| crystal | space group | case | functional | remark | result | experiment |
|---|---|---|---|---|---|---|
| NiAg7 | Fm-3m | - | SevenNet-l3i5 (machine-learned potential) | - | volume 17 Å³/atom | - |
| InGaAl2P4 | Cm | - | DD-r2SCANH | - | calculated band gap 2.4 eV | - |
| Zn2SCl2 | P-3m1 | - | r2SCAN+D3(BJ) | without LO-TO splitting | highest zone-center phonon frequency 299 cm-1 | - |
| Ir3Mg | Cmmm | - | PBEsol | - | phonon-limited resistivity at 300 K 15 μΩ cm | - |
| KIn4I5 | I4/m | - | LDA | - | mean electron effective mass 0.30 m_e | - |
| Sr2CuZn | Amm2 | with the lattice vectors of Sr2IrZn | r2SCAN | - | electron-phonon coupling constant λ 0.294; electrons' mean free path at 300 K 9.038 nm | - |
| Mg3BN3 | P4/mmm | Pmmm initial structure | PBEsol | - | lowest optical phonon at the zone centre (negative if imaginary) 144.7 cm⁻¹; mean lattice thermal conductivity at 300 K 15.84 W/(m K); lattice thermal conductivity across the c axis at 300 K 18.27 W/(m K); mean lattice thermal conductivity at 300 K with a single isotope of each element 16.31 W/(m K) | - |
| NbIr3 | Pm-3m | uniaxial [110] strain of +1% | r2SCAN+D3(BJ)-ATM | - | density of states within about 0.2 eV of the Fermi level 0.347 states/eV per atom; mean Fermi velocity 6.563 10⁵ m/s; energy relative to the unstrained cell 2.586 meV/atom; uniaxial stress, positive in tension 5.514 GPa | - |
| LaTi2AlC | P4/mmm | - | PBEsol | doubtful: the cell and its end members may not have kept one structure | energy of mixing from Ti3AlC and La3AlC in the Pm-3m structure 335.4 meV/atom | - |
| NaAgHgGeSSe3 | P1 | +2% biaxial strain in the (010) plane | DSH+SOC | - | calculated band gap 1.5 eV | - |
| Ti4SnGeAs2Te4 | I-42m | pressure: 3 GPa | HSE06+D3(BJ) | - | volume 18 Å³/atom | - |
| KIn2 | Imma | - | AM05 | doubtful: it includes the strain energy of another functional's geometry | formation energy -0.1 eV/atom | - |
| Al8P4As3Sb | P3m1 | - | HSE06 | - | calculated band gap 1.0 eV | - |
| NaLuO2 | P63/mmc | - | TASK | - | calculated smallest direct gap 6.004 eV | - |
| Zr2P2O | C2/m | -3% (100) biaxial strain | r2SCAN | - | volume 18 Å³/atom | - |
| TaRu2 | P63/mmc | - | r2SCAN | - | density of states within about 0.2 eV of the Fermi level 0.873 states/eV per atom | - |
| CuC2NH2Br | P-1 | +1.2% biaxial strain in the (010) plane | r2SCAN+D4 | - | volume 13 Å³/atom | unstrained CuC2NH2Br (P-1): volume = 13.89 Å³/atom (120 K, diffraction) |
| RbInO2 | R-3m | uniaxial [0001] strain of -1.5% | HSE06 | - | calculated band gap 3.6 eV | - |
| SbNbO4 | Cmc21 | -0.8% (001) biaxial strain | HSE06 | - | longest distance from Sb to its first shell of neighbours 2.187 Å; strain normal to the (001) plane 0.846 % | - |
| Sn5HgSe6 | C2/m | - | PBEsol | without LO-TO splitting | highest zone-center phonon frequency 139 cm-1 | - |
| Sr2AlAsO6 | Fm-3m | - | HSE06 | - | mean electron effective mass 0.31 m_e | - |
| ordered Cd0.75Hg0.25F2 | Pm | - | PBEsol | - | mean electron effective mass 0.31 m_e | - |
| TaPd2 | Cmcm | -0.8% (001) biaxial strain | r2SCAN | - | density of states within about 0.2 eV of the Fermi level 0.440 states/eV per atom | - |
| Cd4SSe2Te | P-4m2 | - | PBEsol | - | lowest optical phonon at the zone centre (negative if imaginary) 27.91 cm⁻¹ | - |
| LaSi3Ge2 | Imm2 | - | r2SCAN | - | mean distance from Si to its 3 nearest neighbours 2.587 Å | - |
| Cd3Se2Te | Imm2 | - | PBEsol | - | volume 30 Å³/atom | - |
| Cr3N | P6322 | - | revTPSS | - | density of states within about 0.2 eV of the Fermi level 0.953 states/eV per atom | - |
| ReB2-type RuB2 | P63/mmc | +2% uniaxial strain along [0001], other dimensions held | LDA | - | energy relative to the unstrained cell 9.148 meV/atom; uniaxial stress, positive in tension 16.81 GPa | - |
| Ti3Ir2CoAl3 | P-62m | - | HSE06 | - | net magnetic moment 0.0 μB/atom | - |
| ordered AlP0.4As0.6 | I-4m2 | - | r2SCAN+D3(BJ) | - | hole mass (harmonic mean over directions) 0.341 m_e | - |
| Pd2AgAu | P2/m | - | r2SCAN | - | volume 16 Å³/atom | - |
| SrPdSb | P-6m2 | +3% uniaxial strain along [1-100], other dimensions held | r2SCAN | without LO-TO splitting | highest zone-center phonon frequency 175 cm-1 | - |